Formula & Space group & System & Method & Calculated bandgap [eV] & expt. \\
\hline
rhombohedral ordered AlP$_{0.875}$As$_{0.125}$ & R3m & ε$_{biax}$ = +0.75% in the (0001) plane & DFT (PBE) & 1.35 & - \\
orthorhombic Zr$_2$SrBaO$_6$ & Cmmm & - & DFT (r2SCAN) & 3.74 & - \\
rutile-type silicon dioxide & - & at a pressure of 3 GPa & hybrid DFT (HSE06) & 7.37 & SiO2 (P42/mnm) at ambient pressure: optical gap = 8.75 eV (single crystal, 290 K, optical absorption threshold) \\
BiSb$_3$Se$_3$Te$_3$ & - & 2D sheet, both in-plane lattice constants changed by -1.2% & DFT (PBE) & 0.70 & - \\
orthorhombic Ni$_3$Fe & Pmmm & - & DFT (PBE) & 0.00 & - \\
trigonal Al$_2$NP & P3m1 & +2% equibiaxial strain in (0001), other strain components zero & B3LYP & 1.00 & - \\
NaBiSe2 & R-3m & - & HSE06@PBE & 1.64 & - \\
rhombohedral ordered Cd$_{0.5}$Zn$_{0.5}$S & R3m & ε$_{biax}$ = -2% in the (0001) plane & HSE06@PBE & 2.22 & - \\